Computed values

r2SCAN gives Ba2Ru3O10 [C2/m] a computed least direct gap of 0.26 eV.
r2SCAN gives Ga2CuAsS2 [I-4m2] a computed least direct gap of 0.40 eV.
r2SCAN gives Ru2PtBa6O12Cl2 [P-3m1] a computed least direct gap of 1.39 eV and a computed band gap with spin-orbit coupling of 1.31 eV.
r2SCAN predicts that horváthite-(Y) (NaYCO3F2) has a computed least direct gap of 6.21 eV.
r2SCAN gives potassium tetratitanate [C2/m] a computed least direct gap of 3.64 eV. In the lab, it shows a band gap of 3.54 eV (optical absorption edge).
r2SCAN+U predicts that VNdO3 [P-1] (remark: 4f levels left out) has a computed least direct gap of 1.37 eV.
r2SCAN+rVV10 gives Mg2CdZn2Se5 [Imm2] a computed least direct gap of 1.96 eV.
r2SCAN predicts that BaCuCO3F2 [Pbcm] has a computed least direct gap of 1.25 eV.
r2SCAN+rVV10 gives Mo3Se2S4 [P-6m2] a computed least direct gap of 0.94 eV.
r2SCAN+U predicts that NiPdPt2O6 [Cmmm] has a computed least direct gap of 1.09 eV and a computed band gap with spin-orbit coupling of 1.08 eV.
r2SCAN+U predicts that NiAgF3 [Cmcm] has a computed least direct gap of 2.50 eV.
r2SCAN+U predicts that Ca2NiF6 [P42/mnm] has a computed least direct gap of 5.47 eV.
r2SCAN+rVV10 gives HgMg3Se4 [Pmn21] a computed least direct gap of 2.10 eV and a computed band gap with spin-orbit coupling of 2.00 eV.
r2SCAN predicts that CsK2Sc(PO4)2 [P-3m1] has a computed least direct gap of 4.86 eV.
r2SCAN+rVV10 gives MnMg4Te4Se [I-4] a computed least direct gap of 2.63 eV and a computed band gap with spin-orbit coupling of 2.44 eV.
r2SCAN+rVV10 gives Y2SrSe4 [Pnma] a computed least direct gap of 1.78 eV.